DFT results

Formula & Symmetry & System & Functional & Remark & Result & lab value \\
\hline
Y3GaSe2 (yttrium gallium selenide) & Immm & +1% biaxial strain in the (001) plane & GGA-PBEsol & - & lowest optical-branch frequency at the BZ center (negative for an imaginary mode) 86.96 cm⁻¹ & - \\
intermetallic LaIrGa3 & I4mm & - & GGA-PBEsol & - & c33 159.4 GPa; c44 33.88 GPa; intraband plasma frequency ω_p (isotropic average) 4.850 eV; in-plane Drude plasma frequency 5.306 eV; ħω_p,c 3.775 eV; product of resistivity and electron mean free path, averaged over directions 12.21 10⁻¹⁶ Ω m² & - \\
intermetallic Nb2FePtSn2 & I-42d & - & r2SCANh & - & volume 18.7 Å3/atom & - \\
PdSi (palladium monosilicide) & Cmcm & - & GGA-PBEsol & - & DOS within ~0.2 eV of E_F 0.269 states/eV per atom; mean magnitude of the group velocity on the Fermi surface 5.341 10⁵ m/s; intraband plasma frequency ω_p (isotropic average) 4.038 eV; product of resistivity and electron mean free path, averaged over directions 20.02 10⁻¹⁶ Ω m² & - \\
GaAlSb2 (gallium aluminum antimonide) & P21/m & - & r²SCAN & - & theoretical density 4.780 g/cm3; ⟨d_NN⟩ 2.594 Å; unit-cell parameter a 7.555 Å; unit-cell parameter b 4.369 Å; cell parameter along the c axis 7.590 Å; lattice parameter β (conventional cell) 109.3 degrees & - \\
SrGa3Si & I4mm & - & LAK & doubtful & DOS within ~0.2 eV of E_F 0.209 states/eV per atom & - \\
In3Ni3Rh3ScY2 & Imm2 & -0.5% biaxial strain in the (010) plane & GGA-PBEsol & - & volume 16.6 Å3/atom & - \\
intermetallic Nb2Pb & I4/mmm & - & PBEsol+SOC & - & volume 19.3 Å3/atom & - \\
FrLuSe2 (francium lutetium selenide) & R-3m & - & SCAN+rVV10 & - & volume 31.3 Å3/atom & - \\
Cu4AlGaS6 (copper aluminum gallium sulfide) & Cm & +2.4% biaxial strain in the (001) plane, other dimensions held & r²SCAN & - & lowest optical-branch frequency at the BZ center (negative for an imaginary mode) 71.48 cm⁻¹ & - \\
NaLiCdTiO4 & I-4 & - & r²SCAN & - & unit-cell parameter a 5.009 Å; cell parameter along the c axis 8.494 Å; theoretical density 3.962 g/cm3; ⟨d_NN⟩ 1.951 Å; shortest Li nearest-neighbour distance 2.002 Å; largest Li–ligand distance in the first coordination shell 2.002 Å & - \\
intermetallic Nb2Ir3Pt3 & Fmmm & - & MACE-MPA-0 (machine-learned potential) & - & E_form -0.56 eV/atom & - \\
SnGeSSe & R3m & at 1.5 GPa & WC+SOC & - & computed minimum direct band gap 0.191 eV & - \\
TiSrP2O8 & C2/m & on the lattice of SrHfP2O8 & GGA-PBEsol & - & computed band-gap energy 2.50 eV & unstrained TiSrP2O8 (phase not stated): optical gap 3.6 eV (UV absorption edge, UV-Vis absorption) \\
MgZn2S3 (magnesium zinc sulfide) & I-4m2 & at 3 GPa & GGA-PBEsol & - & lowest optical-branch frequency at the BZ center (negative for an imaginary mode) 79.28 cm⁻¹; directionally averaged lattice thermal conductivity κ_L at 300 K 15.30 W m⁻¹ K⁻¹; κ_L perpendicular to c at 300 K 17.39 W m⁻¹ K⁻¹; direction-averaged lattice contribution to the thermal conductivity at 300 K with every element isotopically pure 15.94 W m⁻¹ K⁻¹ & - \\
Rb2InLuS4 & P2/m & - & optPBE-vdW & - & volume 26.5 Å3/atom & - \\
In2GaAl2Sb5 (indium gallium aluminum antimonide) & I-4m2 & - & r²SCAN & - & lowest optical-branch frequency at the BZ center (negative for an imaginary mode) 38.85 cm⁻¹; directionally averaged lattice thermal conductivity κ_L at 300 K 13.69 W m⁻¹ K⁻¹; κ_L perpendicular to c at 300 K 16.17 W m⁻¹ K⁻¹; direction-averaged lattice contribution to the thermal conductivity at 300 K with every element isotopically pure 13.83 W m⁻¹ K⁻¹ & - \\
Na2CdGeS4 & I-4 & - & SCAN+rVV10 & - & volume 24.2 Å3/atom & - \\
super-Cmcm indium antimonide & - & -1.2% uniaxial strain along [001] & MACE-MPA-0 (machine-learned potential) & doubtful: it relaxed to a cell whose proportions differ from the given one's by over 8%; without LO-TO splitting & top zone-centre optical mode 133 cm⁻¹ & unstrained InSb (zinc blende, F-43m): highest zone-centre phonon 180 cm⁻¹ (Raman spectroscopy) \\
post-perovskite MgGeO3 & Cmcm & +1% biaxial strain in the (100) plane & r²SCAN & - & unit-cell parameter a 2.804 Å; unit-cell parameter b 9.435 Å; cell parameter along the c axis 7.000 Å; theoretical density 5.199 g/cm3; ⟨d_NN⟩ 1.936 Å; shortest O nearest-neighbour distance 1.909 Å & unstrained MgGeO3 (ilmenite, R-3): density 4.97 g/cm³ \\
TiVRuC (titanium vanadium ruthenium carbide) & P-3m1 & - & r2SCAN+SOC & - & volume 11.9 Å3/atom & - \\
PtVS2Se2 & P3m1 & - & r2SCAN+D3(BJ) & - & theoretical density 6.588 g/cm3; ⟨d_NN⟩ 2.427 Å; unit-cell parameter a 3.519 Å; cell parameter along the c axis 11.01 Å; mean distance between the vanadium site and the 6 closest atoms 2.465 Å & - \\
CsNaMg2Sb2 (cesium sodium magnesium antimonide) & P-3m1 & on the lattice of CsNaCd2Sb2 & HSE & - & lowest optical-branch frequency at the BZ center (negative for an imaginary mode) 39.84 cm⁻¹ & - \\
NiGaAs (nickel gallium arsenide) & F-43m & - & OFR2 & - & E_form -0.29 eV/atom & - \\
CaMnRhP2 (calcium manganese rhodium phosphide) & I-4m2 & -0.5% uniaxial strain along [100] & HSE & without LO-TO splitting & top zone-centre optical mode 407 cm⁻¹ & - \\
CoPSe (cobalt phosphoselenide) & Pmn21 & - & vdW-DF-cx & - & computed band-gap energy 0.00 eV & - \\
ZnHgTi2O6 (zinc mercury titanium oxide) & R3 & - & r²SCAN & - & static dielectric constant κ 28.3 & - \\
Al2In5As4P3 & R3m & +4.5% shear strain between [1-100] and [0001] & GGA-PBEsol & - & strain-induced change in total energy 4.542 meV/atom; shear stress 1.285 GPa & - \\
Sn2OFBr & Cmme & +3.6% shear strain between [010] and [001] & GGA-PBEsol & - & lowest optical-branch frequency at the BZ center (negative for an imaginary mode) 46.17 cm⁻¹; mean high-frequency relative permittivity 6.454; directionally averaged long-wavelength refractive index 2.540 & - \\
IrAsSe & P213 & - & r²SCAN & - & theoretical density 10.79 g/cm3; ⟨d_NN⟩ 2.450 Å; unit-cell parameter a 5.973 Å; Se–neighbour distance averaged over the 4 closest atoms 2.501 Å & IrAsSe (pyrite-type derivative): density 10.97 g/cm³ (298 K, X-ray density) \\
ScRhGa5 & P4/mmm & - & r²SCAN & - & E_form -0.59 eV/atom & - \\
MnCoTe (manganese cobalt telluride) & F-43m & -3% uniaxial strain along [111] & PET-OMat-S (machine-learned potential) & - & volume 16.7 Å3/atom & - \\